crystal  symmetry  case  theory  remark  result  measured
ordered In0.5Ga0.5AlO3  #146  +2% uniaxial strain along [0001]  r2SCAN meta-GGA  -  lattice parameter a 5.000 angstrom; unit cell dimension c 13.68 angstrom; D_calc 5.625 g/cm³; mean nearest-neighbor separation 1.920 angstrom; minimum distance from O to its nearest neighbors 1.888 angstrom; first-shell O bond distance (max.) 2.264 angstrom  -
Ge2BiGaTe5  #156  -4.5% biaxial strain in the (0001) plane, other dimensions held  DFT-LDA  -  strain energy 37.74 meV per atom; avg. in-plane stress (+ = tension) -5.679 GPa  -
ZrNiP  P-62m  -  SevenNet-l3i5 (machine-learned potential)  -  G_H 46.89 GPa; Hill Young's modulus E_H 129.2 GPa; c11 216.9 GPa; c12 162.3 GPa; c13 142.6 GPa; c33 256.0 GPa  -
WMoAl10  P312  -2% biaxial strain in the (0001) plane  PET-OMAD-S (machine-learned potential)  -  strain energy 11.07 meV per atom; avg. in-plane stress (+ = tension) -6.327 GPa  -
LiMnS2  C2/m  -  MACE-MPA-0 (machine-learned potential)  not the ground state; doubtful  Debye temperature from elastic constants 382.9 K  -
ordered W0.5Mo0.5S2  #187  -  rev-vdW-DF2  -  heat of formation -1.00 eV per atom  -
TiNiCu  I4mm  +2% uniaxial strain along [110], other dimensions held  DFT-LDA  -  mean nearest-neighbor separation 2.493 angstrom; minimum distance from Cu to its nearest neighbors 2.512 angstrom; first-shell Cu bond distance (max.) 2.589 angstrom  -
PtMo3Te8  Pmm2  -  optB86b-vdW  -  near-Fermi-level density of states (DOS, window half-width ≈ 0.4 eV) 0.395 states/eV per atom  -
rhombohedral bismuth triselenide  #166  at 6 GPa  PBE+D3(BJ)  without LO-TO splitting  top zone-centre optical mode 196 cm-1  Bi2Se3 (R-3m) at ambient pressure: highest zone-centre phonon = 174.5 cm⁻¹ (single crystal, Raman scattering)
Sn5Si9  #44  on the lattice of Ge5Si9  GGA-PBEsol  -  mean nearest-neighbor separation 2.354 angstrom; mean bond length between the Sn site and its 4 nearest neighbours 2.543 angstrom  -
ordered Mg0.5Zn0.25Hg0.25S0.25Te0.75  #25  +1% biaxial strain in the (001) plane, other dimensions held  DFT-LDA  -  hole effective mass (harmonic mean over directions) 0.555 m_e  -
Hf3SiO8  #12  -  GGA-PBE  -  D_calc 8.371 g/cm³; mean nearest-neighbor separation 1.926 angstrom; lattice parameter a 9.285 angstrom; b lattice parameter 6.228 angstrom; unit cell dimension c 4.745 angstrom; interaxial angle β in the conventional cell 90.27 degrees  -